First-principles data

DFT-PBEsol gives Cu$_2$InSnSb$_2$ (R3m) a lowest optical-branch frequency at the BZ center (negative for an imaginary mode) of 57.54 cm-1.
MACE-MPA-0 (machine-learned potential) gives Sn$_6$S$_2$Se$_3$Te (P2/m) a ΔH$_f$ of -0.4 eV/atom.
DFT-HSE06 predicts that Ti$_2$RhPtGa$_2$ (P-6m2) has a bulk modulus B of 179 GPa.
DFT-PBEsol gives MgZnO2 (P-4m2) (+2% uniaxial strain along [001], other dimensions held) a calculated bandgap of 1.8 eV. Measurements on Mg0.5Zn0.5O (alloy) find a band gap of 4.5 eV (film).
DFT-r2SCAN gives Cu$_3$AlNi$_2$O$_6$ (C2/m) an average volume per atom of 10 Å3/atom.
DFT-r2SCAN gives IrNiCu$_4$ (P4/mmm) a cell length a of 2.602 Å, a lattice constant c of 10.49 Å, a ρ$_{calc}$ of 11.81 g/cm3, a mean NN distance of 2.503 Å and a mean bond length at the Ir site for 12-fold coordination of 2.627 Å.
optB88-vdW predicts that SnZrSSe$_3$ (P3m1) has a ΔH$_f$ of -0.9 eV/atom.
PET-OMat-S+D3(BJ) (machine-learned potential) predicts that InSbS$_3$ (Cmc2$_1$) has a ΔH$_f$ of -0.5 eV/atom.
PET-MAD-S 1.6 (machine-learned potential) gives Zr$_4$CN$_3$ (R-3m) (remark: without LO-TO splitting) a highest optical phonon frequency at Γ of 560 cm-1.
vdW-DF-C09 gives Zr3Te2Se (R32) an average volume per atom of 23 Å3/atom.
WC predicts that Cs2LiYBr6 (Fm-3m) has an average volume per atom of 33 Å3/atom.
PBEsol on HSE06 bands + SOC gives half-Heusler LiZnAs (F-43m) (+2% uniaxial strain along [110]) an isotropically averaged electron mobility μ$_e$ at 300 K of 1350 cm2/V·s, a μ$_e$ along the stress axis at 300 K of 1379 cm2/V·s, an electron mobility μ$_e$ at 300 K averaged over directions normal to the stress axis of 1335 cm2/V·s, a one-third of the trace of the hole mobility tensor at 300 K of 216.0 cm2/V·s, a hole mobility parallel to the applied stress at 300 K of 140.7 cm2/V·s and a μ$_p$ (⊥ stress, avg., 300 K) of 253.7 cm2/V·s. As measured, LiZnAs (F-43m) has a hole mobility of 30 cm²/(V s) (1e+17 carriers per cm³, 295 K, Hall mobility, Hall effect). As measured, unstrained LiZnAs (F-43m) has an electron mobility of 4.8 cm²/(V s).
DFT-r2SCAN predicts that Mn$_2$Fe$_2$HfZrSi$_4$ (C222) (applied [010]–[001] shear of +5.4%) has an electronic density of states near the Fermi level (within about 0.2 eV) of 0.409 states/eV per atom, a spin polarisation near the Fermi level of 25.25 %, a maximum atom-resolved spin moment of 2.813 μ_B, a strain energy per atom of 12.92 meV/atom and a τ of 5.467 GPa.
rVV10 predicts that HfNbAsP (P-6m2) has an electronic density of states near the Fermi level (within about 0.2 eV) of 0.452 states/eV per atom.
DFT-PBEsol gives CsAgTe (P4/nmm) (remark: without LO-TO splitting) a highest optical phonon frequency at Γ of 113 cm-1.
GAM predicts that Pt$_2$Pd$_2$Ag (C2/m) has an average volume per atom of 16 Å3/atom.